InGaSe2 in P63mc, No. 186, freestanding sheet, 2L
functional: PBE+D3(BJ)
remark: doubtful
EA: 4.3 eV

MgGeN2 in P3m1, No. 156
functional: PBE+D3(BJ)
calculated band-gap energy: 0.0 eV
lab value: MgGeN2 (Pna21): band gap = 4.28 eV (film, optical transmittance)

Pb3SiGe2C6 in P31m
functional: DFT-PBE
electron effective mass: 0.07 m_e

α-SnO in P4/nmm, sheet, 1 layer
functional: optB88-vdW
ionisation energy: 5.3 eV
lab value: SnO (P4/nmm): ionisation energy = 4.65 eV (film, p-type, measured in air, photoelectron spectroscopy in air)

Al6TeSe3S2, freestanding sheet
functional: HSE06@PBE
remark: doubtful
EA: 3.6 eV

Co3NiSi8 in I4/mmm, No. 139, neutral Ni_Co defect (site 1 of 2), relative to the pure elements, supercell of 24 atoms
functional: MACE-MPA-0 (machine-learned potential)
formation enthalpy: 0.3 eV

WTiMo2Te8 in Pmm2, No. 25, neutral Ti_Mo defect (site 1 of 2), supercell size: 24 atoms
functional: rev-vdW-DF2
mean radial shift ⟨Δr⟩ of the defect's first neighbours (negative if inward): 0.010 Å
largest atomic shift in the host crystal: 0.103 Å

TiCoSi in Pnma
functional: DFT-PBEsol
cell volume per atom: 13 A^3/atom

Pt3TeSe5 in P3m1, No. 156
functional: DFT (r2SCAN)
DOS within ~0.4 eV of E_F: 0.255 states/eV per atom

Ti2CN in R-3m, No. 166, B_C defect, substitution level 1/7
functional: DFT (LDA)
unit-cell parameter a: 2.988 Å
c-axis lattice parameter: 14.70 Å
average distance from the dopant site to its 6 nearest neighbors: 2.147 Å
relative variation of the volume per atom: 0.750 %

AlBPN in I212121, No. 24
functional: DFT-PBE
remark: doubtful: it includes the strain energy of another functional's geometry
E_f: -0.4 eV/atom

ZnS, thin film exposing the (10-10) face, with a thickness of about 13 Å
functional: DFT (r2SCAN)
EA: 3.6 eV

Be2ZnCd3Te6 in P1
functional: DFT-PBEsol
mean high-frequency relative permittivity: 8.525
directionally averaged long-wavelength refractive index: 2.920

KPd2O3 in R-3m, No. 166, Ba_K defect, substitution level 1/8
functional: revPBE
remark: doubtful: a missing or small moment may come from starting with too little spin, or none
M_tot per cell: 0.000 μB
maximum local spin moment: 0.000 μB

Ag5Bi in R32, No. 155
functional: PET-OMat-S (machine-learned potential)
E_f: 0.1 eV/atom

BiSbSeTe2, As_Te defect (site 2 of 4) in a sheet, substitution level 1/8
functional: DFT-PBE
remark: doubtful
electron work function: 5.1 eV

Zn2TeS in P-4m2, No. 115
functional: DFT-PBE
ZnTe–ZnS mixing energy (F-43m endmembers as reference): 63.13 meV/atom

Fe2CoO3 in I4/mmm, No. 139, (001) facet, thickness t = 19.0 Å
functional: DFT-PBEsol
mean nearest-neighbour distance: 2.077 Å
film thickness measured between the outermost atomic centers: 17.10 Å
shortest interatomic distance: 2.005 Å

MgZn7O8 in P3m1, No. 156, neutral V_Zn defect (site 4 of 7), relative to the pure elements, supercell of 48 atoms
functional: SevenNet-l3i5 (machine-learned potential)
formation enthalpy: 5.0 eV

α-GeSe in Pnma, sheet, 3 layers
functional: DFT (LDA)
EA: 3.9 eV
lab value: GeSe (Pnma): electron affinity = 4.27 eV (ionisation energy less the band gap)

Sr2ZrTiO6 in I4/m, (100) surface, 5.6 Å film
functional: DFT-PBEsol
EA: 1.8 eV

YScGa4N6 in Cm
functional: SevenNet-l3i5 (machine-learned potential)
bulk modulus B_0: 150 GPa

B20-type MnGe, (001) facet, thickness t = 7.1 Å
functional: DFT-PBE
electron work function: 4.3 eV

Ba2HfPbO6 in P4/mmm, No. 123, Ni_Pb defect, substitution level 1/4
functional: DFT-PBEsol
unit-cell parameter a: 5.868 Å
c-axis lattice parameter: 4.184 Å
average distance from the dopant site to its 6 nearest neighbors: 1.955 Å
relative variation of the volume per atom: -3.696 %